Computed values

r2SCAN predicts that NiPdGa (Pnma) has a computed band-gap energy of 0.00 eV.

HSE06 gives PrNdO2(CN2) (P3m1) (remark: 4f levels left out) a computed band-gap energy of 4.95 eV.

r2SCAN gives Ni9RuAl2 (P4/mmm) a computed band-gap energy of 0.00 eV.

HSE06 gives La4TeSeS2 (P2/m) a computed band-gap energy of 0.00 eV.

r²SCAN+rVV10 gives Na2LiGaBr4 (Imma) a computed band-gap energy of 3.33 eV.

HSE06 gives OsCl4 (Cmmm) a computed band-gap energy of 1.94 eV.

HSE06 predicts that Tl3Tb2ErSe6 (C2/m) (remark: 4f levels left out) has a computed band-gap energy of 1.70 eV.

HSE06 gives Cs3KBr4 (Cmmm) a computed band-gap energy of 5.48 eV.

r2SCAN predicts that VMnFe14 (Cmmm) has a computed band-gap energy of 0.00 eV.

HSE06 predicts that Ca3MnP3 (Imm2) has a computed band-gap energy of 0.00 eV.

HSE06 predicts that ZrO2 (Pnma) has a computed band-gap energy of 5.80 eV. Experiment gives ZrO2 (P21/c) a band gap of 5.5 eV.

r2SCAN gives Bi3W2SbO12 (P1) a computed band-gap energy of 2.09 eV.

HSE06 predicts that RbAuS (Cmcm) has a computed band-gap energy of 2.87 eV.

HSE06 predicts that Sm2TbIn3Te6 (C2/m) (remark: 4f levels left out) has a computed band-gap energy of 0.12 eV.

HSE06 predicts that Ba2PtBi2 (C2/m) has a computed band-gap energy of 0.00 eV.

HSE06 gives CsTl2CuBr5 (I4/mcm) a computed band-gap energy of 0.63 eV.

r2SCAN gives YIr2B2 (Fddd) a computed band-gap energy of 0.00 eV.

HSE06 gives beta-BaB4O7 a computed band-gap energy of 8.39 eV.

r2SCAN predicts that La4Pd3Sn (Pmm2) has a computed band-gap energy of 0.00 eV.

HSE06 predicts that NaAg2AlF8 (C2/m) has a computed band-gap energy of 2.94 eV.

r²SCAN+rVV10 predicts that TlUSeS2 (Pmmn) has a computed band-gap energy of 0.10 eV.

r2SCAN gives Ti6Ga2As (P-62m) a computed band-gap energy of 0.00 eV.

HSE06 predicts that Ag3CuRh2O6 (C2/m) has a computed band-gap energy of 0.90 eV.

HSE06 predicts that CsPbGaF6 (P312) has a computed band-gap energy of 5.80 eV.

r2SCAN gives Sr4HgSn2 (R-3m) a computed band-gap energy of 0.29 eV.

HSE06 gives CsYbBr3 (Pm-3m) a computed band-gap energy of 2.99 eV.

HSE06 gives Tl3SmSc2Te6 (C2/m) (remark: 4f levels left out) a computed band-gap energy of 0.68 eV.

r2SCAN gives MgPd4Cu (C2/m) a computed band-gap energy of 0.00 eV.

HSE06 predicts that SrCu4TiO(PO4)4 (P42_12) has a computed band-gap energy of 4.24 eV.

r2SCAN gives La8NiIn3 (P6_3mc) a computed band-gap energy of 0.00 eV.

HSE06 predicts that Rb(N2)(N3) (Pmmn) has a computed band-gap energy of 4.43 eV.

r2SCAN predicts that Ti2CoIn (P4/mmm) has a computed band-gap energy of 0.00 eV.